DFT results

anatase-type zirconia (I41/amd) / r2SCANh / formation energy from the elements: -3.7 eV/atom [experiment: ZrO2 (phase not stated): formation enthalpy = -1101 kJ/mol (298 K)]
Al4Fe16Ge3O32 (P1) / DFT-r2SCAN (remark: the magnetic order is undecided) / largest atomic magnetic moment: 3.70 μ_B / Js: 0.53 T / energy change from FM to the most stable non-FM ordering: -42 meV per magnetic atom
Ba2Li2Se3 (Pnma), spin-unpolarized / DFT-r2SCAN / formation energy from the elements: -1.9 eV/atom
Cd5Ru12Sc24Zn7 (P4mm) / r2SCAN+rVV10 / shear modulus G: 48 GPa / Young's modulus: 126 GPa
Co3Sc3Si2Sn (P-62m) / DFT-r2SCAN / volume: 16 Å³/atom
AlN4TaTi (Pnma) / DFT-r2SCAN / volume: 11 Å³/atom
RbFe5Ti5F36 (P2/m) / r2SCAN+U / K0: 12 GPa
TbCrMo5S8 (P1) / DFT-r2SCAN / volumetric mass density: 5.70 g/cm³ / energy relative to competing phases: 46 meV per atom
BiC (C2/m) / r2SCAN+rVV10 (remark: the magnetic order is undecided) / largest atomic magnetic moment: 0.24 μ_B / Js: 0.00 T / absolute spin polarisation at the Fermi level: 0.00 % / energy change from FM to the most stable non-FM ordering: 0.0 meV per magnetic atom
Mg2MnN4Ru (P21/m) / DFT-r2SCAN / largest atomic magnetic moment: 2.63 μ_B / Js: 0.00 T / energy change from FM to the most stable non-FM ordering: -13 meV per magnetic atom
CrFeGe (P4/nmm) / DFT-r2SCAN / formation energy from the elements: -0.1 eV/atom
AlTi2V5 (P4/mmm) / DFT-r2SCAN / formation energy from the elements: -0.2 eV/atom
Ni4FeO5 (I4/m) / r2SCAN+U / shear modulus G: 95 GPa / Young's modulus: 247 GPa
NbPd2Te2 (P21/m) / a learned potential, on a structure that the potential relaxed and DFT didn't / volume of the MLFF-optimized structure without DFT optimization: 19.94 Å³/atom / ΔEf with both energy and relaxation from an ML potential instead of DFT: -0.371 eV/atom / MLIP energy above competing phases (MLIP-relaxed structure, no DFT relaxation): 132 meV per atom
In6IrO12 (R-3) / DFT-r2SCAN / K0: 170 GPa
Be6C2N2Zn (R-3m) / DFT-r2SCAN / shear modulus G: 127 GPa / Young's modulus: 317 GPa
ordered CuMg0.5Cd0.5O2 (C2/m) / DFT-r2SCAN / K0: 137 GPa
rocksalt cesium hydride / the RPA on the volume (on r2SCAN's orbitals) / V0 (RPA): 31.59 Å³/atom [experiment: volume = 32.40 Å³/atom (diffraction)]
Lu4N5Ti (I4/m) / DFT-r2SCAN / K0: 202 GPa
Bi2NiSe5Sr (Pnma) / DFT-r2SCAN / formation energy from the elements: -0.8 eV/atom
Co3Lu2Ru (P63/mmc) / DFT-r2SCAN / shear modulus G: 20 GPa / Young's modulus: 56 GPa
manganese orthogermanate (Mn2GeO4) (Pnma) / DFT-r2SCAN / calculated band gap: 1.3 eV
In2O5Ru (C2/m) / DFT-r2SCAN / formation energy from the elements: -1.5 eV/atom
CeO6PaY (Imm2) / DFT-r2SCAN / mean linear thermal expansion coefficient at 300 K within the full quasi-harmonic approximation (r2SCAN): 10.1 ppm/°C / percentage of the positive CTE contribution offset by negative-Grüneisen modes at 300 K (r2SCAN): 0.00 %
S4ScTa (P21/c), spin-unpolarized / r2SCAN+rVV10 / formation energy from the elements: -1.5 eV/atom
F8O17P6Zr3 (P21/m), (10-1) surface plane / r2SCAN+rVV10 / specific surface energy: 0.1 J/m^2
CaFe8In4O24V2 (C2) / r2SCAN+U / largest atomic magnetic moment: 3.93 μ_B / Js: 0.00 T / energy change from FM to the most stable non-FM ordering: -188 meV per magnetic atom
As2IrMgSe6 (C2/m) / r2SCAN+rVV10 / calculated smallest direct band-gap energy Eg,dir: 0.42 eV
CaF6Mn2 (P-3m1) / r2SCAN+U / net magnetization: 0.0 μ_B/atom
silicon nitride (Si3N4) (Pmn21), (110) surface plane / DFT-r2SCAN / specific surface energy: 2.4 J/m^2 [experiment: Si3N4 (phase not stated): mean surface energy = 1.8 J/m² (powder, clean, not oxidised)]
N2O6Sn (P21) / r2SCAN+rVV10 / volume: 12 Å³/atom
PdHfO4 (Pca21) / DFT-r2SCAN / volumetric mass density: 8.85 g/cm³ / energy relative to competing phases: 44 meV per atom / cohesive energy per atom: 5.72 eV/atom